We ran PBE on YInN2 (space group No. 166) (remark: without LO-TO splitting) and found that its ω_max(Γ) is 528 cm-1.
We ran LDA on Cd3Se2Te (space group No. 156) (+2% biaxial strain in the (0001) plane) (remark: without LO-TO splitting) and found that its ω_max(Γ) is 193 cm-1.
When pyrite-type HAlO2 (started as Pa-3) is calculated with PBEsol (remark: without LO-TO splitting), the ω_max(Γ) is 1605 cm-1. Measurements on HAlO2 (boehmite, orthorhombic, Cmc21) find a highest zone-centre phonon of 3290 cm⁻¹ (powder, 300 K, FTIR).
We ran r2SCAN on GaInO3 II (remark: without LO-TO splitting) and found that its ω_max(Γ) is 674 cm-1.
When TaP (space group No. 109) (-4.5% uniaxial strain along [100], other dimensions held) is calculated with PET-OMAD-S (machine-learned potential) (remark: without LO-TO splitting), the ω_max(Γ) is 424 cm-1. In experiments on unstrained TaP (non-centrosymmetric body-centred tetragonal (NbAs type), I41md), the highest zone-centre phonon is 410.9 cm⁻¹ (single crystal, 300 K, polarized micro-Raman).
We ran SevenNet-l3i5 (machine-learned potential) on ordered InSb0.25P0.75 (space group No. 215) (remark: without LO-TO splitting) and found that its ω_max(Γ) is 309 cm-1.
When hexagonal ZnTe (space group No. 186) is calculated with PBE (remark: without LO-TO splitting), the ω_max(Γ) is 171 cm-1. When ZnTe (zinc blende, F-43m) is measured, the highest zone-centre phonon is 177 cm⁻¹ (single crystal, 300 K, off-resonance Raman).
When collapsed tetragonal CaFe2As2 (-0.8% biaxial strain in the (110) plane) is calculated with PBEsol (remark: without LO-TO splitting), the ω_max(Γ) is 341 cm-1.
When ordered Na0.8Li0.2H (space group No. 139) is calculated with PET-MAD-S 1.6 (machine-learned potential) (remark: without LO-TO splitting), the ω_max(Γ) is 1101 cm-1.
When Mg6Zn2AlN (space group No. 123) is calculated with PET-OMat-S (machine-learned potential) (remark: without LO-TO splitting), the ω_max(Γ) is 668 cm-1.
We ran SevenNet-l3i5 (machine-learned potential) on L10 NiFe (space group P4/mmm) (+3% biaxial strain in the (100) plane) (remark: without LO-TO splitting) and found that its ω_max(Γ) is 196 cm-1.
When alpha-WSi2 (+1.2% uniaxial strain along [110]) is calculated with PBEsol (remark: without LO-TO splitting), the ω_max(Γ) is 447 cm-1. As measured, WSi2 (I4/mmm) has a highest zone-centre phonon of 450 cm⁻¹ (film, Raman scattering).
When W3Ru8Al (space group No. 160) is calculated with SevenNet-0 (machine-learned potential) (remark: without LO-TO splitting), the ω_max(Γ) is 401 cm-1.
We ran LDA on Ga2NP (space group No. 115) (remark: without LO-TO splitting) and found that its ω_max(Γ) is 506 cm-1.
We ran PBEsol on Cs2SiF6 (space group No. 225) (-1% uniaxial strain along [111]) (remark: without LO-TO splitting) and found that its ω_max(Γ) is 703 cm-1. Experimentally, unstrained Cs2SiF6 (Fm-3m) has a highest zone-centre phonon of 723 cm⁻¹ (powder, infrared absorption in Nujol mull).
We ran PW91 on MgCdSTe (space group P3m1) (+1% biaxial strain in the (0001) plane) (remark: without LO-TO splitting) and found that its ω_max(Γ) is 331 cm-1.
When InNa3Se2 (space group No. 47) is calculated with MACE-MPA-0 (machine-learned potential) (remark: without LO-TO splitting), the ω_max(Γ) is 260 cm-1.
When CsCl-type TaMo (+1.5% biaxial strain in the (111) plane, other dimensions held) is calculated with PBE (remark: without LO-TO splitting), the ω_max(Γ) is 211 cm-1.
When TiAgAl2 (space group No. 123) (at 3 GPa) is calculated with PBE (remark: without LO-TO splitting), the ω_max(Γ) is 337 cm-1.
We ran PET-MAD-S 1.6 (machine-learned potential) on CuPt-type In0.5Ga0.5As (remark: without LO-TO splitting) and found that its ω_max(Γ) is 242 cm-1.
When ordered Mg0.75Cd0.25O (space group No. 221) (on the lattice of Mg3ZnO4) is calculated with PBE (remark: without LO-TO splitting), the ω_max(Γ) is 670 cm-1.
We ran MACE-MPA-0 (machine-learned potential) on NbTiO4 (space group No. 65) (remark: without LO-TO splitting) and found that its ω_max(Γ) is 578 cm-1.
We ran PBE on PbMgZnN2 (space group No. 13) (remark: without LO-TO splitting) and found that its ω_max(Γ) is 498 cm-1.
We ran PET-OMat-S (machine-learned potential) on RuCoSi2 (space group No. 123) (remark: without LO-TO splitting) and found that its ω_max(Γ) is 455 cm-1.
We ran PET-OMAD-S (machine-learned potential) on Ge7C (space group No. 12) (remark: without LO-TO splitting) and found that its ω_max(Γ) is 554 cm-1.
When Ac2ZnSn (space group No. 225) is calculated with LDA (remark: without LO-TO splitting), the ω_max(Γ) is 117 cm-1.
When LaY2AlO6 (space group P3m1) is calculated with MACE-MPA-0 (machine-learned potential) (remark: without LO-TO splitting), the ω_max(Γ) is 644 cm-1.
When NaIO2Cl2 (space group Cmcm) is calculated with SevenNet-0 (machine-learned potential) (remark: without LO-TO splitting), the ω_max(Γ) is 807 cm-1.
When CuCd (space group No. 221) (+1.5% biaxial strain in the (001) plane, other dimensions held) is calculated with PBEsol (remark: without LO-TO splitting), the ω_max(Γ) is 157 cm-1.
We ran SevenNet-l3i5 (machine-learned potential) on HfSnSi4Ge6 (space group No. 21) (remark: without LO-TO splitting) and found that its ω_max(Γ) is 368 cm-1.
We ran MACE-MPA-0 (machine-learned potential) on InNaO (space group No. 111) (remark: without LO-TO splitting) and found that its ω_max(Γ) is 435 cm-1.
When strontiofluorite (SrF2) (+2% biaxial strain in the (110) plane, other dimensions held) is calculated with PBE+D3(BJ)+SOC (remark: without LO-TO splitting), the ω_max(Γ) is 281 cm-1. Measurements on unstrained SrF2 (fluorite, Fm-3m) find a highest zone-centre phonon of 383 cm⁻¹ (300 K).